First-principles data

Formula & Symmetry & System & experimental value & Functional & Remark & Result \\
\hline
hexagonal Sr₆GaN₅ & No. 193 & - & - & r²SCAN+rVV10 & - & maximum M_2 (longitudinal acoustic mode) 1.69 10⁻¹⁵ s³/kg; largest Brillouin scattering figure of merit n⁷p²/ρv 29.1 10⁻⁹ m² s/kg; orientation-averaged dn/dp 1.78 10⁻³ per GPa; maximum stress-optic coefficient 7.91 per TPa \\
monoclinic Fe₂TiO₅ & No. 15 & - & - & r²SCAN with the gap of HSE06, with independent particles & - & film k at 193 nm 1.38; film refractive index at 193 nm 2.00; layer thickness d (OD = 3, λ = 193 nm) 77 nm \\
trigonal Ba₂AlV₂F₁₁ & No. 145 & - & - & r²SCAN+U & - & formation energy from the elements -3.67 eV atom⁻¹ \\
orthorhombic LiScSiO₄(1 0 1) surface & No. 62 & - & - & r²SCAN+rVV10 & - & γ_surf 1.32 J m-2 \\
orthorhombic BaLu₂Te₄(1 0 0) surface & No. 62 & - & - & DFT (r2SCAN) & - & ionization potential (IP) 4.41 eV \\
CdTe & F-43m & temperature: 300 & thermal conductivity = 0.06 W/(cm K) (zincblende), thermal conductivity = 7.5 W/(m K) (300 K) & Boltzmann equation in PET-MAD, on a structure that the potential relaxed and DFT didn't & - & MLIP-BTE fraction of phonon thermal conductivity arising from intermode tunneling at 300 K 2.10 %; relative weight of the four-phonon channel in the scattering of phonons that carry heat, from MLIP-based Boltzmann transport at 300 K 37.2 %; phonon MFP at 50% of cumulative κ_L at 300 K from the Boltzmann transport equation with an MLIP 176.1 nm; κ_ph(300 K) along a from Boltzmann transport with a machine-learned force field 5.59 W m-1 K-1; lattice thermal conductivity along the b axis at 300 K from the Boltzmann transport equation with a machine-learning potential 5.59 W m-1 K-1; c-axis lattice thermal conductivity at 300 K from the Boltzmann transport equation with a machine-learned potential 5.59 W m-1 K-1 \\
hexagonal YCo₃Ni₂(202̄1) surface & No. 191 & - & - & DFT (r2SCAN) & - & electron work function 3.92 eV \\
orthorhombic LiAlTiO₄ & No. 74 & - & - & r²SCAN+U+rVV10 & - & r2SCAN+U Boltzmann-transport lattice thermal conductivity κ_l along the highest-κ direction at 300 K 13.90 W m-1 K-1 \\
rhombohedral Ca₃GeN₃ & No. 148 & - & - & DFT (r2SCAN) & - & ion-clamped dielectric constant (r²SCAN) 5.89 \\
BaHfS3 & Pnma & temperature: 100 & - & DFT (PBEsol) & - & phonon contribution to the thermal conductivity along c at 100 K (Peierls–Boltzmann equation, GGA-PBEsol) 4.35 W m-1 K-1 \\
monoclinic Al₄SiO₈ & No. 12 & - & - & BSE on r²SCAN & - & O K-edge linear dichroism 2.03 Mb; BSE core-exciton binding energy of the first O K-edge peak -1.2 eV \\
Cu3SiO4 & Cccm & - & - & r²SCAN+U & - & average volume per atom 12.6 Å3/atom \\
orthorhombic Na₃AgO₂ & No. 72 & - & - & hybrid DFT (HSE06) & - & computed energy gap 2.30 eV \\
orthorhombic Tb₂Rh₃Sn₅ & No. 36 & - & - & DFT (r2SCAN) & 4f levels left out & computed energy gap 0.00 eV \\
Lu2O3 & Ia-3 & - & static permittivity = 12.9 (293 K, at 0.5 to 1.5 MHz) & r²SCANh & - & static ε_r 12.1 \\
IrPtB & Fdd2 & - & - & DFT (r2SCAN) & - & average volume per atom 12.5 Å3/atom \\
orthorhombic Er₃Cu₄Ge₄ & No. 71 & - & - & DFT (r2SCAN) & - & formation energy from the elements -0.69 eV atom⁻¹ \\
rhombohedral Lu₃Pd₄ & No. 148 & wavelength: 633, thickness: 10 & - & r²SCAN, from the optical spectrum & - & Drude plasma energy ħω_p 3.37 eV \\
zeta-Ta₄C₃ & No. 166 & - & - & the bands' velocities (r²SCAN, with PBEsol's spin-orbit correction) & - & bare plasma frequency from the r2SCAN functional, after any correction for spin-orbit effects 3.82 eV \\
monoclinic BaCrTeO₆ & No. 5 & - & - & r²SCAN+U & - & computed minimum direct band gap 1.22 eV \\
trigonal ordered Mg₀.₁₂₅Hg₀.₈₇₅O & No. 156 & - & - & hybrid DFT (HSE06) & - & D_calc 9.64 g cm⁻³; energy relative to competing phases 167 meV per atom \\
monoclinic La₄Sb₃S & No. 13 & - & - & r²SCAN+rVV10 & - & net magnetic moment μ 0.00 μB per atom \\
orthorhombic BiCrO₃ & No. 62 & - & - & r²SCAN+U & without scattering by spins & κ_ph,a (300 K, r2SCAN+U BTE) 1.88 W m-1 K-1; lattice thermal conductivity along the b axis at 300 K (BTE, r2SCAN+U) 1.71 W m-1 K-1; κ_ph ∥ c (300 K, BTE, r2SCAN with Hubbard U) 1.65 W m-1 K-1; r2SCAN+U Boltzmann-transport lattice thermal conductivity κ_l along the highest-κ direction at 300 K 1.88 W m-1 K-1; average lattice thermal conductivity of the isotopically pure crystal at 300 K (BTE, r2SCAN+U) 1.75 W m-1 K-1 \\
cubic Gd₃ScO₆ & No. 206 & - & - & DFT (r2SCAN) & - & shear elastic modulus 63 GPa; modulus of elasticity 164 GPa \\
Ca3Cu4Zn4 & I-43m & - & - & linear response in r²SCAN & - & r2SCAN electron-phonon coupling constant λ including any spin-orbit correction 0.24 \\
Ag2GaAlSe2S2 & C2 & - & - & strained cells' stresses (r²SCAN) & - & P-wave modulus M as provided to AMSET 83 GPa \\
orthorhombic NiSO₄ & No. 63 & temperature: 300 & - & r²SCAN+U & without scattering by spins & r2SCAN+U Boltzmann-transport lattice thermal conductivity κ_l along the highest-κ direction at 300 K 13.08 W m-1 K-1; average lattice thermal conductivity of the isotopically pure crystal at 300 K (BTE, r2SCAN+U) 10.88 W m-1 K-1; κ_ph,a (300 K, r2SCAN+U BTE) 13.08 W m-1 K-1; lattice thermal conductivity along the b axis at 300 K (BTE, r2SCAN+U) 9.56 W m-1 K-1; κ_ph ∥ c (300 K, BTE, r2SCAN with Hubbard U) 9.42 W m-1 K-1 \\
two-layer pseudowollastonite (CaSiO₃) & - & - & - & Boltzmann equation in r²SCAN & - & mean fractional phonon linewidth ⟨Γ/ω⟩ at T = 300 K from r²SCAN 8.2 % \\
rhombohedral Zr₅Ge₂Te₄ & No. 166 & - & - & DFT (PBEsol) & - & resistivity ρ at 300 K 85.8 micro-ohm cm \\
tetragonal Ba₁₁(CN₂)₂N₆ & No. 102 & - & - & DFT (PBEsol) & - & D_calc 5.31 g cm⁻³; energy relative to competing phases 48 meV per atom \\
Ho3Fe4Ge4 & Immm & (121) surface & - & DFT (r2SCAN) & - & γ_surf 1.36 J m-2 \\
tetragonal Ti₅Si₄ & No. 92 & - & - & DFT (r2SCAN) & - & degree of cancellation of the positive thermal expansivity contribution by negative-γ phonon modes at T = 300 K (r2SCAN meta-GGA) 0.00 %; direction-averaged CLTE at 300 K (full QHA with r2SCAN) 8.4 10⁻⁶/K; mean linear CTE mismatch with 21 × 10⁻⁶/K at 300 K (r2SCAN) 12.9 10⁻⁶/K \\